DFT results

ScAl2GaN4 [R-3m] was studied in DFT-LDA, where its hole mass (harmonic mean over directions) equals 0.707 m_e.
Within DFT (r2SCAN), alpha-germanium telluride [R3m, no. 160] (biaxially strained by -2% in the (0001) plane) is found to have a strain normal to the (0001) plane of 2.647 %.
Within DFT (r2SCAN), LaAlGe [I41md] is found to have a theoretical band gap of 0.00 eV. Measurements on it find a band gap of 0 eV (body-centred tetragonal, LaPtSi type, metallic, no gap).
Within DFT (PBEsol), GaAlN2 [R3m] is found to have a lowest optical phonon at the zone centre (negative if imaginary) of 175.4 cm⁻¹, a mean lattice thermal conductivity at 300 K of 143.2 W/(m K), a lattice thermal conductivity across the c axis at 300 K of 160.9 W/(m K), a lattice thermal conductivity along the c axis at 300 K of 107.9 W/(m K) and a mean lattice thermal conductivity at 300 K with a single isotope of each element of 155.1 W/(m K).
Hf2Au [I4/mmm] was studied in DFT-LDA, where its density of states within about 0.2 eV of the Fermi level equals 0.372 states/eV per atom and its mean Fermi velocity equals 4.911 10⁵ m/s.
2H-silicon carbide [P63mc, no. 186] (under an applied pressure of 1.5 GPa) was studied in GFN1-xTB (tight binding) (remark: without LO-TO splitting), where its highest zone-center phonon equals 720 cm-1. Experiment gives SiC (3C (zinc blende), F-43m) at ambient pressure a highest zone-centre phonon of 797.5 cm⁻¹ (292 K, FTIR reflectance).
CrB-type NbB [Cmcm] (-0.5% uniaxial strain along [010]) was studied in SevenNet-0 (machine-learned potential), where its energy relative to the unstrained cell equals 0.234 meV/atom and its uniaxial stress, positive in tension equals -1.267 GPa.
δ′-niobium nitride was studied in PET-MAD-S 1.6 (machine-learned potential), where its volume equals 10.7 Å³/atom. In the lab, NbN (P63/mmc) shows a volume of 10.55 Å³/atom (diffraction).
Within DFT (r2SCAN), tetragonal indium [I4/mmm, no. 139] (under an applied pressure of 0.5 GPa) is found to have a resistivity times mean free path, ρλ (in the basal plane) of 6.708 10⁻¹⁶ Ω m² and a resistivity times mean free path, ρλ (along c) of 7.641 10⁻¹⁶ Ω m².
ZnO [F-43m] (at 10 GPa) was studied in GLLB-SC, where its electron effective mass equals 0.24 m_e. When ZnO (hexagonal (C6v), P63mc) at ambient pressure is measured, the electron mass is 0.28 m_e (single crystal).
Within PET-OMAD-S (machine-learned potential), cubic Ir3Pt [Pm-3m, no. 221] is found to have a shear modulus (Hill average) of 198.6 GPa, a Young's modulus (Hill average) of 495.2 GPa, a highest zone-centre vibration of the computed cell of 191.8 cm⁻¹, an energy of mixing from Pt and Ir in the Fm-3m structure of 74.50 meV/atom, a Poisson's ratio (Hill average) of 0.247 and a longitudinal speed of sound in a polycrystal of 5.127 km/s.
zinc-blende indium phosphide [F-43m, no. 216] (+3% axial strain in the [001] direction) was studied in DFT (PBEsol), where its volume equals 25.6 Å³/atom. In the lab, unstrained InP (F-43m) shows a volume of 25.03 Å³/atom (diffraction).
Within DFT (PBEsol), hexagonal HfNb3N4 [P-6m2, no. 187] (using the HfZr3N4 cell parameters) is found to have a mean distance to the nearest neighbour of 2.261 Å and a mean distance from the Nb site to its 6 nearest neighbours of 2.264 Å.
Cu2O [Pn-3m] (at 16 GPa) was studied in GW (G0W0@PBE), where its theoretical smallest direct gap equals 0.826 eV. In experiments on Cu2O (cuprite, Pn-3m) at ambient pressure, the band gap is 2.17 eV.
zinc-blende GaAs [F-43m] was studied in DFT (PBE), where its volume equals 24.0 Å³/atom. In the lab, GaAs (F-43m) shows a volume of 22.59 Å³/atom (diffraction).
tetragonal lithium indium oxide [I41/amd, no. 141] was studied in DFT (r2SCAN), where its volume equals 10.9 Å³/atom.